When CSi2Sn in Fmm2, orthorhombic is calculated with DFT (PBE), the calculated band gap is 0.00 eV.
When Si3Sn in P3m1, trigonal is calculated with DFT (PBE) (remark: doubtful: so small a gap may close between the k-points), the calculated band gap is 0.02 eV.
When tetragonal YC2 in I4/mmm (+0.75% shear strain between [001] and [100]) is calculated with DFT (PBEsol), the calculated band gap is 0.00 eV. Experimentally, unstrained YC2 (CaC2 type (C11a), body-centred tetragonal, I4/mmm) has a band gap of 0 eV (a metal, no gap).
We ran PBE0 on cubic BN ((001)-plane biaxial strain: -0.5%) and found that its calculated band gap is 6.58 eV. In the lab, unstrained BN (cubic, F-43m) shows a band gap of 6.1 eV.
We ran DFT (PBE) on zinc-blende BeSe in F-43m (+2.4% uniaxial strain along [110]) and found that its calculated band gap is 2.52 eV. In experiments on unstrained BeSe (adamantine, F-43m), the band gap is 4.3 eV (300 K).
We ran GLLB-SC on 3R-AlCuO2 (at 6 GPa) and found that its calculated band gap is 3.50 eV.
We ran PBE+SOC on antifluorite Mg2Sn in Fm-3m (at 1 GPa) and found that its calculated band gap is 0.00 eV. In the lab, Mg2Sn (Fm-3m) at ambient pressure shows a band gap of 0.33 eV (0 K, indirect).
We ran GW (G0W0 from PBE) on zinc blende AsGa in F-43m, cubic and found that its calculated band gap is 0.86 eV. Measurements on AsGa (F-43m) find a band gap of 1.43 eV (bulk).
When antiperovskite INa3O is calculated with HSE06@PBE, the calculated band gap is 3.66 eV.
When hexagonal close-packed Lu is calculated with r2SCAN+rVV10, the calculated band gap is 0.00 eV. As measured, it has a band gap of 0 eV (a metal, no gap).
When SeTeZn2 in P-4m2, tetragonal (at 4 GPa) is calculated with PBE0@PBE, the calculated band gap is 2.78 eV. Experiment gives ZnSe0.5Te0.5 (alloy, F-43m) at ambient pressure a band gap of 2.12 eV.
We ran DFT (PBEsol) on half-Heusler PtSnTi and found that its calculated band gap is 0.81 eV.